Calculated properties

We ran DFT-r2SCAN on Cd2Be2S3Se (Amm2) (at 10 GPa) and found that its longest distance from S to its first shell of neighbours is 2.085 Å and its change in volume is -10.57 %. When orthorhombic Nb5Ag (Cmmm) (uniaxial [100] strain of +3%) is calculated with HSEsol, the volume is 17.5 Å³ per atom. When triclinic MgZnCdSe2Te (P1) is calculated with DFT-r2SCAN, the bulk modulus is 50 GPa. When AuSnSb (P3m1) (at 3 GPa) is calculated with vdW-DF-cx, the density of states within about 0.2 eV of the Fermi level is 0.431 states/eV per atom and the mean Fermi velocity is 11.50 10⁵ m/s. When tetragonal Co2NbSi2 (I4/mmm) is calculated with HISS+SOC, the density of states within about 0.2 eV of the Fermi level is 0.304 states/eV per atom. We ran PET-MAD-S 1.6 (machine-learned potential) on triclinic ZnLuGaSe2STe (P1) and found that its volume is 27.1 Å³ per atom. We ran DFT-PBEsol on Ga2AlP3 (P3m1) (+1% biaxial strain in the (0001) plane) and found that its energy relative to the unstrained cell is 2.177 meV/atom and its mean in-plane stress, positive in tension is 1.871 GPa. When rhombohedral ordered Ga0.5In0.5S0.5Se0.5 (R3m) is calculated with DFT-PBEsol, the bulk modulus is 52 GPa. We ran DFT-r2SCAN on monoclinic LaBiO2Se (P21/m) (uniaxial [001] strain of -1.5%) and found that its volume is 21.1 Å³ per atom. When rhombohedral Sc2Co3Ga (R-3m) (at a pressure of 10 GPa) is calculated with DFT-r2SCAN, the density of states within about 0.2 eV of the Fermi level is 1.045 states/eV per atom. When rhombohedral ordered Mg0.5Zn0.5O (R-3m) (uniaxial [0001] strain of +1.6%) is calculated with DFT-HSE06, the computed smallest direct gap is 3.953 eV. When Mg0.5Zn0.5O (alloy, P63mc) is measured, the band gap is 4.5 eV (film). We ran SevenNet-l3i5 (machine-learned potential) on trigonal Ta4Zr2C3 (P31m) (remark: without LO-TO splitting) and found that its highest zone-center phonon is 632 cm⁻¹. We ran DFT-HSE06 on ScAl2F9 (P-3m1) (remark: doubtful: it includes the strain energy of another functional's geometry) and found that its energy of mixing from AlF3 and ScF3 in the Pm-3m structure is 5.133 meV/atom. When cubic ordered PtSi0.75Ge1.25 (P-43m) is calculated with DFT-r2SCAN (remark: doubtful), the energy of mixing from PtSi2 and PtGe2 in the Fm-3m structure is 28.41 meV/atom. When tetragonal Mo6IrPt (P4/mmm) is calculated with DFT-r2SCAN, the volume is 15.3 Å³ per atom. When cubic MgTiF6 (Fm-3m) (in the unit cell of MgZrF6) is calculated with DD-RSH-CAM, the computed band gap is 11.37 eV. When cubic CaPdTe (F-43m) is calculated with DFT-PBEsol, the volume is 23.7 Å³ per atom. When Ca3ZnAl3Ga2 (P-62m) (on the lattice of Ca3ZnAl3Sn2) is calculated with DFT-HSE06, the computed band gap is 0.00 eV. We ran r²SCAN+D3(BJ)-ATM on chalcopyrite MgGeP2 (biaxially strained by -1% in the (100) plane) and found that its volume is 21.6 Å³ per atom. We ran DFT-HSE06 on tetragonal CoAuSn (I4/mmm) and found that its formation energy is 0.30 eV per atom. We ran DFT-r2SCAN on tetragonal BeMgSn2As4 (I-42m) and found that its lattice constant a is 5.895 Å, its lattice constant c is 11.39 Å, its density is 4.787 g/cm³ and its mean distance to the nearest neighbour is 2.403 Å. We ran HSEsol on Y2TiIn2 (Immm) (on the lattice of Y2ScIn2) and found that its computed band gap is 0.00 eV. We ran MACE-MPA-0 (machine-learned potential) on tetragonal Ti4Mo4C3N (I4mm) and found that its formation energy is -0.71 eV per atom. We ran DFT-HSE06 on Y2Fe2Ga (Immm) (remark: doubtful) and found that its lowest optical phonon at the zone centre (negative if imaginary) is 90.51 cm⁻¹.